{"compound": "Co2InMnN", "space_group": "P4/mmm", "system": "+1.6% uniaxial strain along [001]", "method": "MACE-MPA-0 (machine-learned potential)", "volume [Å³/atom]": 11.8}
{"compound": "PbS", "space_group": "Amm2", "lab value": "PbS (Fm-3m): volume 25.86 Å³/atom (120 K, diffraction)", "method": "r2SCAN-L", "volume [Å³/atom]": 30.7}
{"compound": "IrRh5TaW", "space_group": "Amm2", "method": "r2SCAN+rVV10", "volume [Å³/atom]": 14.2}
{"compound": "Ag3Cu5", "space_group": "P2/m", "system": "+3% biaxial strain in the (001) plane", "method": "EAM (force field)", "volume [Å³/atom]": 14.3}
{"compound": "AuBiPb", "space_group": "P3m1", "system": "+1% biaxial strain in the (0001) plane", "method": "PET-OMat-S (machine-learned potential)", "volume [Å³/atom]": 30.8}
{"compound": "SSn", "space_group": "Imm2", "system": "-1% uniaxial strain along [001]", "lab value": "unstrained SSn (Pnma): volume 24.31 Å³/atom (diffraction)", "method": "rev-vdW-DF2", "volume [Å³/atom]": 24.5}
{"compound": "Bi3SbSeTe5", "space_group": "R3m", "method": "PET-OMat-S+D3(BJ) (machine-learned potential)", "volume [Å³/atom]": 32.5}
{"compound": "Ge2N2O", "space_group": "Cmc21", "lab value": "volume 13.68 Å³/atom (diffraction)", "method": "GGA-PBEsol", "volume [Å³/atom]": 14.0}
{"compound": "BaPt2P", "space_group": "I41/amd", "system": "+4.5% biaxial strain in the (110) plane", "method": "GGA-PBEsol", "volume [Å³/atom]": 26.3}
{"compound": "NbTi5", "space_group": "Amm2", "method": "GGA-PBEsol", "volume [Å³/atom]": 16.7}
{"compound": "BaSn2Te3", "space_group": "P-3m1", "system": "+1.2% uniaxial strain along [0001]", "method": "PET-OMat-S (machine-learned potential)", "volume [Å³/atom]": 36.9}
{"compound": "Hf2O8Pb2Zr", "space_group": "C2/m", "method": "rSCAN", "volume [Å³/atom]": 15.8}